| Crystal | Space group | Case | Functional | Remark | Result | lab value |
|---|---|---|---|---|---|---|
| YTiFe4 | F-43m | fixed YHfFe4 cell | DFT (r2SCAN) | doubtful | magnetic moment per atom 1.12 μB per atom | - |
| Mg2CdZnO4 | Pm | - | DFT (PBEsol) | - | formation energy from the elements -1.96 eV/atom | - |
| cubic SrTiO3 | Pm-3m | started as Pmmm | DFT (PBEsol) | - | compression modulus 185 GPa | bulk modulus 174 GPa (perovskite, isotropic aggregate) |
| FeI2 (iron(II) iodide) | - | sheet | DFT (PBE) | - | vacuum work function 4.94 eV | - |
| Sn3Si4C3Ge4 | R3m | - | r²SCAN+rVV10 | - | density of states within about 0.4 eV of the Fermi energy 0.251 states/eV per atom | - |
| AgPt3Au2 | C2 | ε_biax = +0.8% in the (001) plane | DFT (r2SCAN) | - | longest center-to-vertex distance in the Ag coordination polyhedron 2.935 Å; perpendicular strain ε_⊥ along the (001) normal -0.885 % | - |
| Mo2Ni | Fm-3m | - | PET-OMat-S (machine-learned potential) | doubtful: the cell is unstable against strain in DFT | single-crystal elastic constant C11 213.3 GPa; single-crystal elastic constant C12 208.6 GPa; single-crystal elastic constant C44 -53.71 GPa | - |
| BaPd2As2 | I4/mmm | started as C2/m | DFT (PBE) | - | formation energy from the elements -0.81 eV/atom | - |
| Cd2AsCl | P3m1 | ε_biax = -1.2% in the (0001) plane | rSCAN | - | computed band gap 0.00 eV | - |
| Al2SiO5 | C2/c | - | revPBE | doubtful: it includes the strain energy of another functional's geometry | E − E(P-1) 98.05 meV/atom | - |
| La2AuCoSb4 | P-4m2 | - | PET-OMat-S (machine-learned potential) | - | min. optical phonon freq. at Γ (imag. as negative) 39.25 cm^-1 | - |
| TiHf2NbC4 | C2/m | ε_biax = +1.6% in the (100) plane | DFT (PBE) | - | computed band gap 0.00 eV | - |
| CoNi4Si10 | C2/m | uniaxial [010] strain of +3% | MACE-MPA-0 (machine-learned potential) | - | strain energy per atom 5.775 meV/atom; uniaxial stress (tension positive) 4.617 GPa | - |
| Ba3HfZr2O9 | Cmmm | - | DFT (PBE) | doubtful | direction-averaged hole mass m_h (harmonic mean) 1.271 mₑ | - |
| In (indium) | Pm-3m | - | rSCAN | - | volume 28.0 A^3/atom | In (I4/mmm): volume 26.14 Å³/atom (diffraction) |
| TiSi (titanium monosilicide) | Cmmm | +3% equibiaxial strain in (001), other strain components zero | PET-OMAD-S (machine-learned potential) | - | min. optical phonon freq. at Γ (imag. as negative) 167.0 cm^-1 | - |
| AuCu6 | R-3m | uniaxial [0001] strain of -0.5% | PET-OMat-S (machine-learned potential) | - | strain energy per atom 0.159 meV/atom; uniaxial stress (tension positive) -0.787 GPa | - |
| MnFePtNi9 | Amm2 | -1.2% biaxial strain in the (001) plane | DFT (PBEsol) | - | magnetic moment per atom 0.94 μB per atom | - |
| Cs2ZrF4Br2 | P4/mmm | - | vdW-DF-C09 | - | density of states at the Fermi energy 0.416 states/eV per atom | - |
| BaYMnO4 | Pnma | - | DFT (r2SCAN) | - | computed E_g sampled on the k-grid (possibly larger than the full-zone gap, set to 0 when less than 0.1 eV) 1.61 eV | - |
| HfZrSe4 | P-3m1 | +2.25% biaxial strain in the (0001) plane, other dimensions held | HSE06@PBE | - | computed direct gap E_g,dir 1.910 eV | - |
| In3AlP4 | P-43m | ε_biax = -1.2% in the (001) plane | DFT (r2SCAN) | - | crystal density 4.279 g/cm3; nearest-neighbor distance averaged over all atoms 2.443 Å; shortest P–X distance (X in the first shell) 2.385 Å; longest center-to-vertex distance in the P coordination polyhedron 2.540 Å; perpendicular strain ε_⊥ along the (001) normal 1.267 % | - |
| CsW2Se6 | Fd-3m | - | LAK | - | computed band gap 0.00 eV | - |
| B1 zirconium nitride | - | - | MACE-MPA-0 (machine-learned potential) | without LO-TO splitting | top zone-centre optical mode 413 cm^-1 | - |